Nd2Mo4O15 (P-1): theory against experiment

### Volume
| source | value | notes |
|---|---|---|
| HSE06 | 15.95 Å³/atom | calculated |
| r²SCAN | 15.85 Å³/atom | calculated |
| expt. | 15.67 Å³/atom | diffraction |